Crystal; Symmetry; Case; Method; Result; lab value
Mg2CdZnS4; R3m; -; HSE06; "lattice constant a 3.999 Å; lattice constant c 39.29 Å; density 3.246 g/cm³; mean distance to the nearest neighbour 2.426 Å"; -
dizirconium silicide (Zr2Si); I4/mcm; -; r2SCAN; "lattice constant a 6.635 Å; lattice constant c 5.290 Å; density 6.005 g/cm³; mean distance to the nearest neighbour 2.768 Å; mean distance from Si to its 10 nearest neighbours 2.793 Å"; a = 6.568 Å (CuAl2 type), density = 6 g/cm³ (C16)
Ba2ZrPtO6; Fm-3m; -; r2SCAN; "lattice constant a 8.211 Å; density 7.883 g/cm³; mean distance to the nearest neighbour 2.205 Å"; -
Ir2SnPb3; Pn-3m; -; r2SCAN; "lattice constant a 6.580 Å; density 13.11 g/cm³; mean distance to the nearest neighbour 2.849 Å; shortest distance from Ir to its first shell of neighbours 2.849 Å; longest distance from Ir to its first shell of neighbours 2.849 Å"; -
HfSnO4; Cmmm; at 2.5 GPa; r2SCAN; "lattice constant a 6.738 Å; lattice constant b 6.789 Å; lattice constant c 3.190 Å; density 8.220 g/cm³; mean distance to the nearest neighbour 2.063 Å; shortest distance from O to its first shell of neighbours 2.055 Å"; -
W2TiSiC4; P3m1; ε_biax = +1% in the (0001) plane; r2SCAN; "lattice constant a 3.235 Å; lattice constant c 10.91 Å; density 8.258 g/cm³; mean distance to the nearest neighbour 1.960 Å; shortest distance from W to its first shell of neighbours 1.966 Å; longest distance from W to its first shell of neighbours 2.063 Å"; -
ZrTiMoN3; P312; -; r2SCAN; "lattice constant a 5.130 Å; lattice constant c 5.617 Å; density 7.188 g/cm³; mean distance to the nearest neighbour 2.172 Å"; -
stannite copper zinc germanium sulfide; I-42m; ε_biax = -0.5% in the (001) plane; HSE06; "lattice constant a 5.281 Å; lattice constant c 10.79 Å; density 4.340 g/cm³; mean distance to the nearest neighbour 2.273 Å; shortest distance from S to its first shell of neighbours 2.241 Å; longest distance from S to its first shell of neighbours 2.361 Å"; "unstrained Cu2ZnGeS4 (I-42m): a = 5.34 Å; unstrained Cu2ZnGeS4 (stannite, I-42m): density = 4.354 g/cm³ (300 K, X-ray)"
wurtz-stannite MgCu2SiSe4; -; ε_[010] = -2.4%, uniaxial; r2SCAN; "lattice constant a 8.039 Å; lattice constant b 6.619 Å; lattice constant c 6.542 Å; density 4.726 g/cm³; mean distance to the nearest neighbour 2.351 Å; shortest distance from Mg to its first shell of neighbours 2.549 Å"; "MgCu2SiSe4 (Pmn21): a = 7.953, b = 6.797, c = 6.507 Å (single crystal, 293 K, single-crystal X-ray diffraction, on the paper's own axes); unstrained MgCu2SiSe4 (orthorhombic, Pmn21): density = 4.676 g/cm³ (single crystal, calculated from X-ray cell)"
Mg3InN; Pm-3m; -; r2SCAN; "lattice constant a 4.352 Å; density 4.064 g/cm³; mean distance to the nearest neighbour 2.356 Å"; -
In2TeS; Pmn2_1; -; PBEsol; "lattice constant a 4.194 Å; lattice constant b 4.687 Å; lattice constant c 11.13 Å; density 5.907 g/cm³; mean distance to the nearest neighbour 2.628 Å; shortest distance from In to its first shell of neighbours 2.540 Å"; -
Ga4SnSb2Te; I-42m; at 4 GPa; r2SCAN; "lattice constant a 6.021 Å; lattice constant c 12.10 Å; density 5.822 g/cm³; mean distance to the nearest neighbour 2.587 Å; shortest distance from Te to its first shell of neighbours 2.679 Å; longest distance from Te to its first shell of neighbours 2.679 Å"; -
Pd3In; Pm-3m; -; r2SCAN; "lattice constant a 3.999 Å; density 11.27 g/cm³; mean distance to the nearest neighbour 2.828 Å; shortest distance from Pd to its first shell of neighbours 2.828 Å; longest distance from Pd to its first shell of neighbours 2.828 Å"; -
Mg2PbS3; P-3m1; -; HSE06; "lattice constant a 3.831 Å; lattice constant c 9.632 Å; density 4.773 g/cm³; mean distance to the nearest neighbour 2.683 Å; mean distance from S to its 6 nearest neighbours 2.739 Å"; -
In3Ga2P4Sb; R3m; +0.8% biaxial strain in the (0001) plane; r2SCAN; "lattice constant a 4.164 Å; lattice constant c 50.97 Å; density 4.747 g/cm³; mean distance to the nearest neighbour 2.486 Å; shortest distance from Ga to its first shell of neighbours 2.370 Å; longest distance from Ga to its first shell of neighbours 2.499 Å"; -
CuAl3P2Se2; P-4m2; +2% biaxial strain in the (001) plane; r2SCAN; "lattice constant a 3.970 Å; lattice constant c 10.87 Å; density 3.531 g/cm³; mean distance to the nearest neighbour 2.397 Å; shortest distance from P to its first shell of neighbours 2.384 Å; longest distance from P to its first shell of neighbours 2.393 Å"; -